Calculated properties

With PBE, we obtain for Mg2Si in Fm-3m a volume of 21.8 Å³/atom. Measurements on Mg2Si (Fm-3m) find a volume of 21.34 Å³/atom (diffraction).
Calculations on zinc(II) oxide (ZnO) in F4̄3m with PBEsol yield a mean lattice thermal conductivity at 300 K of 53.28 W/(m K) and a mean lattice thermal conductivity at 300 K with a single isotope of each element of 59.76 W/(m K). When ZnO (wurtzite, P63mc) is measured, the thermal conductivity is 0.54 W/(cm K) (300 K).
With PBEsol on HSE06 bands + spin-orbit coupling, we obtain for AlBAs₂ in P4̄m2 an electron mobility at 300 K (mean over directions) of 197.8 cm²/(V s), an electron mobility at 300 K (in the basal plane) of 169.2 cm²/(V s), an electron mobility at 300 K (along c) of 255.0 cm²/(V s), an electron mobility at 300 K (in the strained plane, on average) of 169.2 cm²/(V s), an electron mobility at 300 K (normal to the strained plane) of 255.0 cm²/(V s) and a hole mobility at 300 K (in the basal plane) of 864.7 cm²/(V s).
With PET-MAD-S 1.6 (machine-learned potential), we obtain for half-Heusler lithium zinc phosphide a volume of 15.5 Å³/atom. When it is measured, the volume is 16.08 Å³/atom (diffraction).
Calculations on TiSiC₂ in R3m (-1% biaxial strain in the (0001) plane) with PBE0 yield a calculated band gap of 2.72 eV.
With PBEsol, we obtain for rock-salt calcium selenide in Fm3̄m (+2.25% uniaxial strain along [001]) a volume of 25.7 Å³/atom.
Calculations on kotulskite (palladium monotelluride) (at 3 GPa) with PET-OMAD-S (machine-learned potential) yield a lowest optical phonon at the zone centre (negative if imaginary) of 90.78 cm⁻¹.
Calculations on LaLuV₂O₈ in I4̄m2 with PBEsol yield a shear modulus (Hill average) of 43.28 GPa, a Young's modulus (Hill average) of 116.7 GPa, a highest zone-centre vibration of the computed cell of 898.1 cm⁻¹, an energy of mixing from LuVO4 and LaVO4 in the I41/amd structure of 25.80 meV/atom, a Poisson's ratio (Hill average) of 0.348 and a longitudinal speed of sound in a polycrystal of 5.842 km/s.
With revPBE, we obtain for AuCuSn₂ in P3̄m1 an energy of formation of -0.02 eV/atom.
With PBEsol, we obtain for D022 tantalum trialuminide (remark: doubtful) a phonon-limited resistivity at 300 K of 23.7 μΩ cm. In experiments on it, the resistivity is 141.9 μΩ cm.
Calculations on InAl₂PAs₂ in I4̄m2 with r2SCAN yield a calculated smallest direct gap of 1.714 eV.
With PBEsol, we obtain for rock-salt lanthanum antimonide a volume of 33.6 Å³/atom. Experimentally, it has a volume of 34.17 Å³/atom (diffraction).
Calculations on rock-salt scandium arsenide (+2.4% biaxial strain in the (001) plane, other dimensions held) with PBEsol yield a density of states within about 0.2 eV of the Fermi level of 0.139 states/eV per atom, a Drude plasma energy (mean over directions) of 2.909 eV, a Drude plasma energy (in the basal plane) of 2.861 eV, a Drude plasma energy (along c) of 3.002 eV, a resistivity times mean free path, ρλ (mean over directions) of 41.42 10⁻¹⁶ Ω m² and a resistivity times mean free path, ρλ (in the basal plane) of 42.60 10⁻¹⁶ Ω m².
With MACE-MPA-0 (machine-learned potential), we obtain for Al₂GaN₃ in Immm (on the lattice of Sc2GaN3) a lowest optical phonon at the zone centre (negative if imaginary) of -257.0 cm⁻¹.
With r2SCAN, we obtain for alpha-tantalum hemicarbide (+3% uniaxial strain along [0001]) a density of states within about 0.2 eV of the Fermi level of 0.222 states/eV per atom, an energy relative to the unstrained cell of 17.08 meV/atom and a uniaxial stress, positive in tension of 12.91 GPa.
With PBEsol, we obtain for MgGeS₃ in R3̄ an energy of formation of -0.69 eV/atom.
With PBEsol, we obtain for ThCr2Si2-type LaIr₂Si₂ an elastic constant C33 of 230.8 GPa, an elastic constant C44 of 116.6 GPa, a Poisson's ratio (Hill average) of 0.230, a longitudinal speed of sound in a polycrystal of 5.275 km/s, a transverse speed of sound in a polycrystal of 3.125 km/s and an elastic Debye temperature of 398.9 K.
With r2SCAN, we obtain for WMoGe in P3m1 a resistivity times mean free path, ρλ (along c) of 18.37 10⁻¹⁶ Ω m².
With PBEsol+SOC, we obtain for Zr₂CP in P3̄m1 a density of states within about 0.2 eV of the Fermi level of 0.587 states/eV per atom and a mean Fermi velocity of 3.172 10⁵ m/s.
Calculations on Pt₃Cu in Pm3̄m (on the lattice of Au3Cu) with r2SCAN yield a mean Fermi velocity of 3.662 10⁵ m/s.
Calculations on HfTiCN in P4/mmm with PBE yield a density of states within about 0.2 eV of the Fermi level of 0.294 states/eV per atom, a mean Fermi velocity of 6.665 10⁵ m/s, a Drude plasma energy (mean over directions) of 5.790 eV, a Drude plasma energy (in the basal plane) of 5.738 eV, a Drude plasma energy (along c) of 5.893 eV and a resistivity times mean free path, ρλ (mean over directions) of 10.41 10⁻¹⁶ Ω m².
Calculations on calcite LuBO3 in R-3c with HSE06@PBE yield a calculated band gap of 7.15 eV.
Calculations on fcc Ir in Fm-3m with SCAN yield a density of states within about 0.4 eV of the Fermi level of 0.797 states/eV per atom.
Calculations on TaTiMo₂ in Fm3̄m with PBEsol yield a phonon-limited resistivity at 300 K of 12.0 μΩ cm.
Calculations on zinc-blende ZnSe in F4̄3m (at 2 GPa) with PBEsol yield a lattice constant a of 5.577 Å, a density of 5.527 g/cm³, a mean distance to the nearest neighbour of 2.415 Å, a shortest distance from Zn to its first shell of neighbours of 2.415 Å, a longest distance from Zn to its first shell of neighbours of 2.415 Å and a change in volume of -2.794 %. When ZnSe (zincblende, F-43m) at ambient pressure is measured, a = 5.67 Å (300 K) and the density is 5.27 g/cm³.
Calculations on Nb₃ZrN₄ in P6̄m2 with r2SCAN yield an elastic constant C33 of 642.8 GPa, an elastic constant C44 of 170.7 GPa, a Poisson's ratio (Hill average) of 0.243, a longitudinal speed of sound in a polycrystal of 8.399 km/s, a transverse speed of sound in a polycrystal of 4.894 km/s and an elastic Debye temperature of 727.6 K.
With HSE06, we obtain for rock-salt SrS in Fm-3m (at 6 GPa) a calculated band gap of 3.18 eV. When SrS (Fm-3m) at ambient pressure is measured, the band gap is 4.32 eV (an indirect gap, at an unstated temperature).
With PBEsol, we obtain for Ga₂AlN₃ in P3m1 (+3% biaxial strain in the (0001) plane) a strain normal to the (0001) plane of -1.214 %.
With PET-OMAD-S (machine-learned potential), we obtain for low cristobalite (silicon dioxide) (at 1.5 GPa) a volume of 13.4 Å³/atom. In the lab, SiO2 (P41212) at ambient pressure shows a volume of 14.27 Å³/atom (diffraction).
Calculations on KInSe2 in I4/mcm with PET-OMAD-S (machine-learned potential) yield a bulk modulus of 22 GPa.
Calculations on hexagonal diamond silicon in P6₃/mmc (+1% uniaxial strain along [11-20]) with MACE-MPA-0 (machine-learned potential) yield an energy relative to the unstrained cell of 0.863 meV/atom and a uniaxial stress, positive in tension of 1.342 GPa.
Calculations on L12 TaCo₃ with r2SCAN yield a density of states within about 0.2 eV of the Fermi level of 0.686 states/eV per atom, a mean Fermi velocity of 3.022 10⁵ m/s, a Drude plasma energy (mean over directions) of 4.404 eV and a resistivity times mean free path, ρλ (mean over directions) of 10.93 10⁻¹⁶ Ω m².